Calculated properties

At the WC level, PbCaHf2O6 (#121) shows a hole mass (harmonic mean over directions) of 1.335 m_e.
At the GGA-PBEsol level, KEuPd5Zn5 (Cmm2) (remark: doubtful) shows a density of states within about 0.4 eV of the Fermi level of 0.752 states/eV per atom and a spin polarisation near the Fermi level of 48.77 %.
According to PW91, InGaSeTe (P4/mbm) (remark: doubtful: it includes the strain energy of another functional's geometry) has a formation energy of -0.43 eV per atom.
In experiments on GaAlO3 (alloy, R-3c), the band gap is 6.45 eV (film, XPS energy-loss onset). At the r2SCAN+rVV10 level, GaAlO3 (R3m) shows a calculated smallest direct gap of 2.451 eV.
According to GGA-PBEsol, ordered Sc0.5In0.5N (#166) (remark: without LO-TO splitting) has a highest zone-center phonon of 580 cm⁻¹.
At the r²SCAN level, Zn4SSe2Te (#156) shows a calculated band gap of 0.89 eV.
At the GGA-PBE level, Ga3AlP2As2 (#42) shows a formation energy of -0.42 eV per atom.
At the GGA-PBE level, LiSbTe2 (#166) ((0001) biaxial strain, ε = -3%) shows a lattice constant a of 4.211 Å, a lattice constant c of 21.65 Å, a density of 5.751 g/cm³, a mean distance to the nearest neighbour of 3.008 Å, a shortest distance from Sb to its first shell of neighbours of 3.069 Å and a longest distance from Sb to its first shell of neighbours of 3.069 Å.